{"compound": "half-Heusler LiMgP", "space_group": "F-43m", "system": "start: r²SCAN", "method": "GW (G0W0 from r²SCAN)", "calculated band gap [eV]": 2.74, "measured": "band gap 2.3 eV (cubic MgAgAs type (C1b, half-Heusler), powder, 300 K, UV-Vis diffuse reflectance)"}
{"compound": "K4TeS2", "space_group": "R-3m", "method": "HSE", "calculated band gap [eV]": 2.42}